Calculated properties

When orthorhombic BaMg₅Ni₂ (Immm) is calculated with MACE-MPA-0 (machine-learned potential), the formation enthalpy is -0.1 eV atom⁻¹. Experimentally, unstrained KAuCl4 (P21/c) has a volume of 27.61 Å³/atom (diffraction). When KAuCl4 (P21/c) (+2.4% uniaxial strain along [010]) is calculated with r2SCAN meta-GGA, the volume per atom is 29 Å3/atom. We ran r2SCAN meta-GGA on rhombohedral MoNb₂AlC₃ (R3m) and found that its formation enthalpy is -0.3 eV atom⁻¹. When SrPdF6 (R-3m) is calculated with r2SCAN meta-GGA, the formation enthalpy is -2.6 eV atom⁻¹. When triclinic C₅H₄N₂O₃Se₂ (P-1) (under 2 GPa pressure) is calculated with HSE06+D3, the electron effective mass m* is 1.84 m_e. We ran r2SCAN meta-GGA on MnBPb (P21/m) (spins up-down-up-down) and found that its magnetization M is 0.0 μ_B/atom. When Hf4Te3SeH4I4 (R3m) is calculated with GLLB-SC, the calculated E_gap is 2.3 eV. When MgGeP2 (I-42d) is calculated with DFT (PBEsol), the median energy of optical transitions is 4.096 eV. We ran rSCAN on SbP (C2/m) and found that its electronic DOS in a window of about ±0.2 eV centered on the Fermi energy is 0.209 states/eV per atom and its average Fermi velocity is 10.52 10⁵ m/s. We ran HSE06 hybrid DFT on tetragonal Pt₂CuGa (P4/mmm) and found that its formation enthalpy is -0.6 eV atom⁻¹. When tetragonal Y₂ZrO₂ (I4/mmm) is calculated with r2SCAN meta-GGA, the second-order elastic constant C33 is 80.79 GPa, the second-order elastic constant C44 is 22.98 GPa, the Poisson's ratio (Voigt–Reuss–Hill average) is 0.274, the polycrystalline longitudinal sound velocity is 4.843 km/s, the transverse elastic wave velocity in the polycrystal is 2.704 km/s and the Debye temperature from elastic wave velocities is 318.9 K. When orthorhombic TaRh₅ (Cmmm) is calculated with DFT (PBEsol), the Debye temperature from elastic wave velocities is 467.2 K. When tetragonal MnCo₂Ga₃ (P4/mmm) is calculated with PBEsol+DMFT, the calculated E_gap is 0.0 eV. When hexagonal FeAl₅ (P-62m) (moments aligned ferromagnetically) is calculated with DFT (PBEsol), the magnetization M is 0.0 μ_B/atom. We ran PBEsol+D3(BJ)+SOC on delta-AuSn (+1.5% strain along the [0001] axis, no transverse cell relaxation) and found that its electronic DOS in a window of about ±0.2 eV centered on the Fermi energy is 0.355 states/eV per atom and its average Fermi velocity is 10.68 10⁵ m/s. We ran DFT-LDA on Cr7Pb (I4/mmm) and found that its electronic DOS in a window of about ±0.2 eV centered on the Fermi energy is 1.058 states/eV per atom and its highest spin moment of any atom is 0.000 Bohr magnetons. We ran DFT (PBEsol) on HgO (R3m) (on the lattice of CdO) and found that its electronic DOS in a window of about ±0.2 eV centered on the Fermi energy is 0.109 states/eV per atom. When C6H9FO4 (P212121) is calculated with PET-MAD-S 1.6+D3(BJ) (machine-learned potential) (remark: without LO-TO splitting), the top zone-centre optical mode is 3434 1/cm. We ran HSE06 hybrid DFT on cubic VIr₃ (Pm-3m) (under 2 GPa pressure) and found that its Debye temperature from elastic wave velocities is 497.2 K. When trigonal PbLa₂Se₃ (P-3m1) is calculated with HSE06 hybrid DFT (remark: doubtful: it includes the strain energy of another functional's geometry), the formation enthalpy is -1.6 eV atom⁻¹. When orthorhombic BaCu₂O₃ (Cmmm) (-1% (001) biaxial strain) is calculated with SevenNet-0 (machine-learned potential), the total energy per atom referenced to zero strain is 3.033 meV atom⁻¹ and the mean biaxial stress (tension positive) is -3.200 GPa. We ran PBEsol+U on hexagonal Zr₄AuAsO₂ (P-6m2) and found that its calculated E_gap is 0.0 eV. When tetragonal Ni₄Cu₃Zn (I4/mmm) (-2.4% (100) biaxial strain) is calculated with WC (remark: doubtful: the average over energy may be far from the value at the Fermi level itself, and can even change the other way), the electronic DOS in a window of about ±0.2 eV centered on the Fermi energy is 1.162 states/eV per atom. When ZrPtS4 (P2/m) (+0.5% uniaxial strain along [001]) is calculated with evGW0@r2SCAN, the calculated E_gap is 1.7 eV. When tetragonal MgHgGe₂P₄ (I-4) (uniaxially strained by +1.2% along [001]) is calculated with WC, the electron effective mass m* is 0.10 m_e. When CdMg4SeTe4 (Imm2) is calculated with HSE06 hybrid DFT, the calculated lowest direct band-gap energy E_dir is 2.648 eV and the hole effective mass (harmonic mean over directions) is 0.480 m_e. When monoclinic InNbO₄ (P2/c) (uniaxially strained by +1.6% along [100]) is calculated with DFT (PBEsol), the electron effective mass m* is 1.07 m_e. When tetragonal FeSi₅ (I4/mcm) (-2% (001) biaxial strain) is calculated with MS-PBEl, the electronic DOS in a window of about ±0.4 eV centered on the Fermi energy is 0.475 states/eV per atom, the total energy per atom referenced to zero strain is 11.34 meV atom⁻¹ and the mean biaxial stress (tension positive) is -7.118 GPa. We ran DFT (PBEsol) on triclinic CuV₂O₆ (P-1) (uniaxially strained by -1% along [001]) (remark: doubtful) and found that its hole effective mass (harmonic mean over directions) is 3.985 m_e. When cubic TiV₄Mo (F-43m) is calculated with TPSS (remark: doubtful: the average over energy may be far from the value at the Fermi level itself, and can even change the other way), the electronic DOS in a window of about ±0.2 eV centered on the Fermi energy is 1.636 states/eV per atom. When rhombohedral CoCu₃Al₃ (R3m) is calculated with PET-OMat-S (machine-learned potential), the second-order elastic constant C44 is 40.83 GPa, the Poisson's ratio (Voigt–Reuss–Hill average) is 0.329, the polycrystalline longitudinal sound velocity is 5.495 km/s, the transverse elastic wave velocity in the polycrystal is 2.773 km/s and the Debye temperature from elastic wave velocities is 393.6 K. We ran PET-OMat-S (machine-learned potential) on rhombohedral In₂Al₂N₃Sb (R3m) and found that its second-order elastic constant C11 is 181.9 GPa, its second-order elastic constant C12 is 83.62 GPa, its second-order elastic constant C13 is 16.61 GPa, its second-order elastic constant C33 is 102.2 GPa and its second-order elastic constant C44 is -27.71 GPa.